Calculated properties

We ran PET-MAD-S 1.6 (machine-learned potential) on monoclinic LaScF$_{6}$ (space group P2/m, #10) (remark: without LO-TO splitting) and found that its highest optical phonon frequency at Γ is 509 cm^-1. We ran WC on tetragonal Pb$_{2}$ZrTiO$_{6}$ (space group P4mm, #99) (remark: doubtful: it includes the strain energy of another functional's geometry) and found that its ΔH$_{f}$ is -2.44 eV per atom. We ran MACE-MPA-0 (machine-learned potential) on monoclinic ScGa$_{3}$Al$_{4}$N$_{8}$ (space group Cm, #8) and found that its ΔH$_{f}$ is -1.11 eV per atom. When Mo0.25W0.75S2 (alloy, P63/mmc) is measured, the band gap is 2.27 eV (1 layer, 300 K, scanning tunnelling spectroscopy). When orthorhombic W$_{3}$MoS$_{8}$ (space group Imm2, #44) (-4.5% [100] uniaxial strain, lateral dimensions fixed) is calculated with PBE+D3(BJ), the theoretical band gap is 0.85 eV. We ran PBE+D3(BJ)+SOC on Ga2AlP2Sb (space group I-4m2) and found that its m$_{e}$* is 0.08 m₀. When tetragonal Mg$_{2}$HgZnO$_{4}$ (space group P4mm, #99) is calculated with LDA, the theoretical band gap is 0.00 eV. When monoclinic ScGa$_{2}$AlN$_{4}$ (space group Cm, #8) is calculated with LDA (remark: doubtful: it includes the strain energy of another functional's geometry), the energy per atom referenced to the P4mm atomic arrangement is -14.36 meV atom⁻¹. We ran PBE on In4AlN2Sb3 (space group R3m) (remark: without LO-TO splitting) and found that its highest optical phonon frequency at Γ is 479 cm^-1. We ran PBE on rhombohedral Cs$_{2}$HfCl$_{3}$I$_{3}$ (space group R3m, #160) and found that its volume per atom is 43.1 A^3/atom. We ran LDA on orthorhombic HgZnPI (space group Pmm2, #25) (biaxially strained by +2% in the (001) plane) and found that its m$_{e}$* is 0.15 m₀. When tetragonal MgCdTe$_{2}$ (space group I$\bar{4}$2d, #122) is calculated with PBEsol, the theoretical band gap is 1.50 eV. We ran PET-MAD-S 1.6 (machine-learned potential) on trigonal TaPI (space group P3m1, #156) (remark: doubtful: it includes the strain energy of another functional's geometry) and found that its energy per atom referenced to the P$\bar{6}$m2-ordered phase with 30% unlike pairs is -197.6 meV atom⁻¹. We ran PBEsol on orthorhombic CoNiB$_{2}$ (space group Amm2, #38) (biaxially strained by -3% in the (001) plane) and found that its average DOS within approximately ±0.2 eV of the Fermi level is 0.477 states/eV per atom, its average Fermi velocity is 3.621 10⁵ m/s and its ΔE vs. the undeformed cell is 22.58 meV atom⁻¹. Measurements on Y2Si2O7 (C2/m) find a volume of 12.92 Å³/atom (280 K, diffraction). When beta-Y$_{2}$Si$_{2}$O$_{7}$ is calculated with PBE, the volume per atom is 13.3 A^3/atom. We ran PBE on rhombohedral Pt$_{3}$Pb$_{2}$TeS (space group R3m, #160) (biaxially strained by -1.5% in the (0001) plane) and found that its perpendicular strain ε$_{⊥}$ along the (0001) normal is 1.514 %. We ran optB86b-vdW on TiNbN2 (space group P4/mmm) (-2.4% biaxial strain in the (001) plane, other dimensions held) and found that its average DOS within approximately ±0.2 eV of the Fermi level is 0.444 states/eV per atom, its average Fermi velocity is 7.886 10⁵ m/s, its ΔE vs. the undeformed cell is 30.94 meV atom⁻¹ and its direction-averaged in-plane stress σ$_{ip}$ (positive for tension) is -21.39 GPa. We ran HSE06@PBE on monoclinic Sn$_{3}$SiO$_{8}$ (space group C2/m, #12) and found that its theoretical band gap is 3.21 eV. We ran PBE+D3(BJ) on CsCNO (space group Pnma) and found that its harmonic mean of the directional hole effective masses is 3.220 m₀. We ran PET-OMAD-S (machine-learned potential) on Pb4SnSeTe4 (space group R3m) and found that its volume per atom is 31.9 A^3/atom. When hexagonal AlB$_{2}$ (space group P6/mmm, #191) is calculated with MACE-MPA-0 (machine-learned potential), the volume per atom is 8.4 A^3/atom. When GaAlN2 (space group Pmc21) is calculated with HSE06@PBE, the theoretical band gap is 4.36 eV. We ran PBEsol0 on monoclinic Ba$_{2}$LaTaO$_{6}$ (space group C2/m, #12) (biaxially strained by +1% in the (001) plane) and found that its theoretical band gap is 5.75 eV. We ran WC on a sheet of ZrSSe (remark: doubtful) and found that its CBM depth below vacuum is 5.03 eV. We ran PBE on tetragonal NaAgTe (space group P4/nmm, #129) and found that its density ρ is 5.453 g/cm3, its mean distance to the closest neighbouring atom is 3.032 Å, its unit-cell parameter a is 4.581 Å, its lattice constant c is 7.500 Å and its average nearest-neighbor distance at the 4-coordinate Ag site is 2.938 Å. We ran optB88-vdW on trigonal MgZnO$_{2}$ (space group P3m1, #156) (biaxially strained by +1.5% in the (0001) plane) and found that its lowest optical phonon frequency at Γ (imaginary shown as negative) is 146.0 cm^-1. When hexagonal YScH$_{6}$O$_{6}$ (space group P$\bar{6}$, #174) is calculated with PBEsol, the theoretical band gap is 4.03 eV. When tetragonal MnFeNi$_{6}$ (space group P4/mmm, #123) (biaxially strained by -1.5% in the (110) plane) is calculated with PBEsol, the theoretical band gap is 0.00 eV. We ran HSE06 on ZnFeO2 (space group P4/mmm) and found that its maximum local spin moment is 3.559 μ_B. When tetragonal Y$_{2}$ScInN$_{4}$ (space group I4/mmm, #139) (biaxially strained by -1% in the (110) plane) is calculated with PET-OMAD-S+D3(BJ) (machine-learned potential), the volume per atom is 12.7 A^3/atom. We ran LDA on monoclinic In$_{2}$Al$_{2}$PAs$_{3}$ (space group Pm, #6) and found that its ΔH$_{f}$ is -0.35 eV per atom. We ran PBE+D3(BJ) on orthorhombic ZrTiN$_{2}$Cl$_{2}$ (space group Pmm2, #25) (remark: without LO-TO splitting) and found that its highest optical phonon frequency at Γ is 681 cm^-1. We ran GW (G0W0@PBEsol) on SiGe (space group Pmma) and found that its theoretical minimum direct energy gap is 1.033 eV.